First-principles data

hexagonal diamond silicon in P6$_3$/mmc, no. 194, +1% biaxial strain parallel to (11$\bar{2}$0) / DFT-LDA / mean atomic volume: 20.1 Å³ per atom; vs experiment: unstrained Si (Fd-3m): volume = 20.02 Å³/atom (diffraction)
D1a WNi$_4$, uniaxial strain ∥ [110]: -2.4% / DFT (PBEsol) / mean atomic volume: 11.2 Å³ per atom; vs experiment: unstrained WNi4 (I4/m): volume = 11.67 Å³/atom (diffraction)